{"compound": "MnFe2Co3", "space_group": "P4/mmm", "system": "+2.4% biaxial strain in the (110) plane", "method": "DFT-LDA", "DOS within ~0.2 eV of EF [states/eV per atom]": 0.344, "spin polarisation of the electronic states near the Fermi level [%]": 8.83, "largest on-site spin moment [Bohr magnetons]": 3.420}
{"compound": "Al3 Ru1", "space_group": "P-3m1, #164", "method": "DFT (r2SCAN)", "DOS within ~0.2 eV of EF [states/eV per atom]": 0.510, "unscreened plasma energy averaged over polarisation directions [eV]": 7.086, "bare in-plane plasma frequency ωp,ab [eV]": 6.707, "ħω_p,c [eV]": 7.788, "ρ0λ averaged over transport directions [10⁻¹⁶ Ω m²]": 8.060, "basal-plane resistivity scaling figure of merit (ρ0λ) [10⁻¹⁶ Ω m²]": 8.758}
{"compound": "Ni1 Ru1 Y2 Zn1", "space_group": "Imm2, #44", "system": "(001)-plane biaxial strain: +1%", "method": "DFT (r2SCAN)", "a-axis length [Å]": 4.155, "unit-cell edge length b [Å]": 8.344, "cell length c [Å]": 5.559, "ρ [g/cm³]": 6.944, "average nearest-neighbor distance [Å]": 2.631, "d_min(Zn–first shell) [Å]": 2.546}
{"compound": "KAgSnF6", "space_group": "P312", "method": "DFT (r2SCAN)", "V/N [Å3/atom]": 18.1}
{"compound": "ilmenite-type zinc metasilicate", "system": "-2.25% axial strain in the [1-100] direction", "method": "rigid-ion Morse (force field)", "frequency of the lowest Γ-point optical mode (negative values denote imaginary frequencies) [cm-1]": 154.6}
{"compound": "Ce1 Rb1 S2", "space_group": "R-3m, #166", "system": "+2.4% axial strain in the [1-100] direction", "method": "BEEF-vdW", "V/N [Å3/atom]": 31.1, "observed": "unstrained Ce1 Rb1 S2 (R-3m): volume = 29.77 Å³/atom (293 K, diffraction)"}
{"compound": "InGaSb2", "space_group": "Pmm2", "method": "DFT (PBEsol)", "V/N [Å3/atom]": 24.9}
{"compound": "CaTiTeO6", "space_group": "P312", "method": "SevenNet-0 (machine-learned potential)", "V/N [Å3/atom]": 13.3}